{"formula": "ZnGaIO6", "sg": "P312", "xc": "r2SCAN+rVV10", "magnetization M [μB per atom]": 0.00}
{"formula": "Cu5InNi12Te2Zn5", "sg": "No. 123", "xc": "r2SCAN", "magnetization M [μB per atom]": 0.00}
{"formula": "iron boride Fe2B", "sg": "No. 70", "xc": "r2SCAN", "magnetization M [μB per atom]": 1.57, "lab value": "Fe2B (I4/mcm): net moment 1.27 μB/atom (at a low temperature, by magnetometry, on a single crystal)"}
{"formula": "Al7FLi2N6O2", "sg": "No. 119", "xc": "r2SCAN", "magnetization M [μB per atom]": 0.00}
{"formula": "NaGeB3", "sg": "Cmcm", "xc": "r2SCAN+rVV10", "magnetization M [μB per atom]": 0.00}
{"formula": "magnesium telluride MgTe", "sg": "No. 129", "xc": "r2SCAN+rVV10", "magnetization M [μB per atom]": 0.00}
{"formula": "YMnFeO4", "sg": "C2/m", "xc": "r2SCAN", "magnetization M [μB per atom]": 0.00}
{"formula": "AlBiIrNaRu2Ti3", "sg": "No. 119", "xc": "PBEsol", "magnetization M [μB per atom]": 0.00}
{"formula": "nickel titanium oxide NiTi11O24", "sg": "No. 12", "xc": "r2SCAN", "magnetization M [μB per atom]": 0.00}
{"formula": "titanium thallium boride Ti3Tl2B4", "sg": "No. 166", "xc": "r2SCAN", "magnetization M [μB per atom]": 0.00}
{"formula": "Be2MgO8P2", "sg": "No. 146", "xc": "r2SCAN", "magnetization M [μB per atom]": 0.00}
{"formula": "B2O6SnZn", "sg": "No. 148", "xc": "r2SCAN+rVV10", "magnetization M [μB per atom]": 0.00}
{"formula": "Br7F9Pt4", "sg": "No. 6", "xc": "rev-vdW-DF2", "magnetization M [μB per atom]": 0.00}
{"formula": "CsLi17VSb5S24", "sg": "P1", "xc": "r2SCAN+rVV10", "magnetization M [μB per atom]": 0.00}
{"formula": "Na6SeS5", "sg": "P31m", "xc": "r2SCAN+rVV10", "magnetization M [μB per atom]": 0.00}
{"formula": "C3Ca3Se", "sg": "No. 187", "xc": "r2SCAN", "magnetization M [μB per atom]": 0.00}
{"formula": "Co5Rh16Ge7", "sg": "P4/mmm", "xc": "r2SCAN", "magnetization M [μB per atom]": 0.54}
{"formula": "Sr4GeTe2", "sg": "I-42d", "xc": "r2SCAN", "magnetization M [μB per atom]": 0.00}
{"formula": "NiSiTeO6", "sg": "P312", "xc": "HSE06", "magnetization M [μB per atom]": 0.00}
{"formula": "GeSSc2", "sg": "No. 166", "xc": "r2SCAN", "magnetization M [μB per atom]": 0.00}
{"formula": "NiTe", "sg": "R3m", "xc": "r2SCAN", "magnetization M [μB per atom]": 0.00}
{"formula": "AsBiSe3", "sg": "No. 62", "xc": "HSE06+D3", "magnetization M [μB per atom]": 0.00}
{"formula": "ZnBeSe2", "sg": "Pmc21", "xc": "HSEsol", "magnetization M [μB per atom]": 0.00}
{"formula": "NaCa2SmS4", "sg": "Cmmm", "xc": "r2SCAN", "remark": "4f moments left out", "magnetization M [μB per atom]": 0.00}